Simulation summary

* orthorhombic Hg4Se3S (Amm2): Stillinger-Weber (force field) frequency of the highest optical mode at Γ in the computed cell 343.3 cm^-1, mixing energy relative to HgS and HgSe in the P42/mnm structure 5.609 meV per atom
* ScMoN3 (Cmcm), on the lattice of YMoN3: r²SCAN lowest optical-branch frequency at the BZ center (negative for an imaginary mode) 52.05 cm^-1
* BaZnGa3 (I4mm): HSE lowest optical-branch frequency at the BZ center (negative for an imaginary mode) 74.99 cm^-1
* orthorhombic Ga3Rh6Zr2Hf (Immm), at 5 GPa: r²SCAN longest center-to-vertex distance in the Ga coordination polyhedron 2.961 Å, volumetric change -2.347 %
* hexagonal Ge5C (P-6m2): GFN1-xTB (tight binding) (remark: without LO-TO splitting) highest-frequency Γ mode without LO–TO splitting 505 cm^-1
* Mo3AlGa2Sb3 (Fmm2), -0.8% biaxial strain in the (100) plane: GGA-PBEsol atomic volume 16.7 Å3/atom
* cubic SnCu4In (F-43m): GGA-PBEsol atomic volume 14.8 Å3/atom
* cubic GeF4 (germanium tetrafluoride) (I-43m): MACE-MPA-0+D3(BJ) (machine-learned potential) (remark: without LO-TO splitting) highest-frequency Γ mode without LO–TO splitting 688 cm^-1
* tetragonal Ti4ScHf3Sb4 (I4mm): GGA-PBEsol atomic volume 19.7 Å3/atom
* Rh2O3(II)-type gallium oxide, +2% uniaxial strain along [001], other dimensions held: GGA-PBEsol (remark: without LO-TO splitting) highest-frequency Γ mode without LO–TO splitting 678 cm^-1; vs experiment: unstrained Ga2O3 (beta, monoclinic, C2/m): highest zone-centre phonon = 767.3 cm⁻¹ (293 K, polarized micro-Raman)
* trigonal Al2Ga2N3P (P3m1): rMS-RPBEl ΔH_f -0.60 eV atom⁻¹
* trigonal TiHf3Se5Te3 (P3m1): rVV10 lowest optical-branch frequency at the BZ center (negative for an imaginary mode) 14.40 cm^-1
* tetragonal Al3RhCo2 (P4/mmm): r2SCAN+rVV10 density of states within about 0.2 eV of the Fermi energy 0.290 states/eV per atom, spin polarisation near the Fermi level 40.72 %, highest spin magnetic moment among all atomic sites 0.423 μ_B
* hexagonal ZrS2 (zirconium disulfide) (P6_3mc), -4.5% biaxial strain in the (0001) plane, other dimensions held: HSE06+D3 calculated direct band gap 2.309 eV, energy relative to the unstrained structure 53.95 meV per atom, average in-plane stress (σ_xx + σ_yy)/2 (tensile > 0) -8.829 GPa
* orthorhombic Se (selenium) (C222_1): rVV10 atomic volume 29.3 Å3/atom; vs experiment: Se (P21/c): volume = 30.28 Å³/atom (diffraction)
* trigonal Ba2SH2 (P-3m1), at 3 GPa: r²SCAN volumetric change -7.044 %